Simulation summary

formula & symmetry & case & theory & remark & result & experimental value \\
\hline
C15 TaCo$_{2}$ & Fd-3m, no. 227 & - & PBEsol+SOC & - & density of states within about 0.2 eV of the Fermi level 1.452 states/eV per atom; largest spin moment on one atom 0.363 μB; largest orbital moment on one atom, in size 0.029 μB & - \\
intermetallic NbCo$_{4}$Pt & F-43m, no. 216 & +3% (001) biaxial strain & DFT-LDA & - & density of states within about 0.2 eV of the Fermi level 1.693 states/eV per atom; spin polarisation near the Fermi level -62.40 %; largest spin moment on one atom 1.045 μB; magnetocrystalline anisotropy (positive for an easy axis) 0.209 meV/atom; magnetocrystalline anisotropy per volume (positive for an easy axis) 2.784 MJ/m³; orbital moment of the most magnetic element 0.051 μB & - \\
intermetallic In$_{2}$Au$_{2}$Sn$_{3}$ & I4/mmm, no. 139 & +1% axial strain in the [010] direction & r2SCAN meta-GGA & - & density of states within about 0.2 eV of the Fermi level 0.394 states/eV per atom & - \\
gold indium antimonide (AuInSb) & I4mm, no. 107 & - & HSE06 hybrid DFT & - & density of states within about 0.2 eV of the Fermi level 0.377 states/eV per atom; mean Fermi velocity 10.14 10⁵ m/s & - \\
intermetallic PtIr$_{3}$Al$_{4}$ & Im-3m, no. 229 & - & WC & - & density of states within about 0.2 eV of the Fermi level 0.542 states/eV per atom & - \\
Ge$_{3}$Se$_{2}$S & Amm2, no. 38 & -0.8% (001) biaxial strain & rev-vdW-DF2 & - & density of states within about 0.2 eV of the Fermi level 0.079 states/eV per atom; energy relative to the unstrained cell 0.792 meV/atom; mean in-plane stress, positive in tension -0.639 GPa & - \\
intermetallic FeCo$_{3}$Ag & Cmcm, no. 63 & - & DFT (PBEsol) & - & density of states within about 0.2 eV of the Fermi level 0.878 states/eV per atom; spin polarisation near the Fermi level -67.21 %; shear modulus (Hill average) 74.59 GPa; Young's modulus (Hill average) 197.9 GPa; largest spin moment on one atom 2.712 μB; Poisson's ratio (Hill average) 0.327 & - \\
lanthanum titanium silver nitride (LaTiAgN) & Cmcm, no. 63 & in the LaZrAgN lattice & DFT (PBEsol) & - & density of states within about 0.2 eV of the Fermi level 0.823 states/eV per atom & - \\
palladium nickel antimonide (Pd$_{2}$NiSb$_{4}$) & R-3m, no. 166 & - & HSEsol & - & density of states within about 0.2 eV of the Fermi level 0.433 states/eV per atom & - \\
intermetallic Ti$_{5}$Mo$_{4}$Ni & P4/mmm, no. 123 & - & r2SCAN meta-GGA & - & density of states within about 0.2 eV of the Fermi level 1.254 states/eV per atom & - \\
intermetallic Ru$_{3}$Ni$_{5}$ & Cmmm, no. 65 & - & SCAN & - & density of states within about 0.2 eV of the Fermi level 1.448 states/eV per atom & - \\
La2CoAg & P21/m & +0.75% uniaxial strain along [010] & r2SCAN meta-GGA & - & density of states within about 0.2 eV of the Fermi level 0.696 states/eV per atom & - \\
Sn$_{6}$CuTeSe & P-6, no. 174 & - & rMS-RPBEl & - & density of states within about 0.2 eV of the Fermi level 0.469 states/eV per atom & - \\
intermetallic VRe & R-3m, no. 166 & - & HSE06 hybrid DFT & - & density of states within about 0.2 eV of the Fermi level 0.492 states/eV per atom; mean Fermi velocity 6.965 10⁵ m/s & - \\
intermetallic Nb$_{5}$W$_{4}$ & I4/mmm, no. 139 & -1.5% (001) biaxial strain & OFR2 & - & density of states within about 0.2 eV of the Fermi level 0.753 states/eV per atom; energy relative to the unstrained cell 9.383 meV/atom; mean in-plane stress, positive in tension -5.607 GPa & - \\
intermetallic Ti$_{3}$MoAl$_{2}$ & P-3m1, no. 164 & - & r2SCAN meta-GGA & - & density of states within about 0.2 eV of the Fermi level 0.397 states/eV per atom & - \\
intermetallic Cr$_{2}$Rh$_{3}$ & I4/mmm, no. 139 & - & DFT-LDA & - & density of states within about 0.2 eV of the Fermi level 1.012 states/eV per atom & - \\
intermetallic CrNiAl$_{2}$ & P4/mmm, no. 123 & - & r2SCAN meta-GGA & - & density of states within about 0.2 eV of the Fermi level 0.417 states/eV per atom; mean Fermi velocity 4.661 10⁵ m/s; spin polarisation near the Fermi level -24.61 %; largest spin moment on one atom 2.475 μB & - \\
Pt2Ni & Cmcm & - & BLYP & - & density of states within about 0.2 eV of the Fermi level 1.480 states/eV per atom; spin polarisation near the Fermi level -46.99 %; largest spin moment on one atom 0.734 μB & - \\
lanthanum iron aluminum oxide (LaFe$_{2}$AlO$_{6}$) & P4/mmm, no. 123 & - & WC & - & density of states within about 0.2 eV of the Fermi level 0.407 states/eV per atom; spin polarisation near the Fermi level -36.29 %; largest spin moment on one atom 2.506 μB & - \\
Zr8Pt & I4/mmm & - & SCAN+rVV10 & - & density of states within about 0.2 eV of the Fermi level 1.456 states/eV per atom & - \\
GaS & P63/mmc & started as wurtzite & r2SCAN meta-GGA & doubtful & density of states within about 0.2 eV of the Fermi level 0.361 states/eV per atom & - \\
2H-NbSe$_{2}$ & - & under uniaxial strain of +2% in the [11-20] direction, other dimensions fixed & vdW-DF3-opt1 & - & density of states within about 0.2 eV of the Fermi level 0.982 states/eV per atom; energy relative to the unstrained cell 3.651 meV/atom; uniaxial stress, positive in tension 2.695 GPa & - \\
Zr$_{2}$VS$_{4}$Se$_{2}$ & P3m1, no. 156 & - & r2SCAN+rVV10 & - & density of states within about 0.2 eV of the Fermi level 0.241 states/eV per atom; spin polarisation near the Fermi level 13.90 %; largest spin moment on one atom 1.207 μB & - \\
intermetallic Nb$_{2}$Co$_{3}$Cu & R-3m, no. 166 & -2% (10-10) biaxial strain & r2SCAN meta-GGA & - & density of states within about 0.2 eV of the Fermi level 1.167 states/eV per atom; energy relative to the unstrained cell 14.37 meV/atom; mean in-plane stress, positive in tension -9.381 GPa & - \\
CaAg$_{2}$GeS$_{4}$ & I-42m, no. 121 & -0.5% axial strain in the [001] direction & DFT-LDA & - & density of states within about 0.2 eV of the Fermi level 0.012 states/eV per atom & - \\
barium scandium iridium oxide (BaScIrO$_{6}$) & P312, no. 149 & - & r2SCAN meta-GGA & - & density of states within about 0.2 eV of the Fermi level 0.523 states/eV per atom; spin polarisation near the Fermi level 99.98 %; largest spin moment on one atom 1.094 μB & - \\
FeGeAl & I4mm & - & DFT-LDA & - & density of states within about 0.2 eV of the Fermi level 0.521 states/eV per atom; mean Fermi velocity 2.685 10⁵ m/s; spin polarisation near the Fermi level -14.76 %; largest spin moment on one atom 0.908 μB & - \\
Cu3Au-type Pt$_{3}$Sn & - & shear strain of +1.8% between the [110] and [001] directions & HISS & - & density of states within about 0.2 eV of the Fermi level 0.216 states/eV per atom; mean Fermi velocity 4.184 10⁵ m/s; energy relative to the unstrained cell 1.602 meV/atom; shear stress 1.768 GPa & - \\
intermetallic CoPt & P-3m1, no. 164 & - & DFT-LDA & - & density of states within about 0.2 eV of the Fermi level 0.763 states/eV per atom; mean Fermi velocity 4.639 10⁵ m/s; spin polarisation near the Fermi level -44.72 %; largest spin moment on one atom 1.842 μB & CoPt (P4/mmm): ordered moment 1.7 μB (for Co, on a powder) \\
intermetallic NbNi$_{2}$Pt$_{3}$Al$_{2}$ & P3m1, no. 156 & - & vdW-DF-cx & - & density of states within about 0.2 eV of the Fermi level 0.536 states/eV per atom & - \\
intermetallic Rh$_{2}$NiAgAl$_{4}$ & Amm2, no. 38 & P = 10 GPa & HSE06 hybrid DFT & - & density of states within about 0.2 eV of the Fermi level 0.269 states/eV per atom & - \\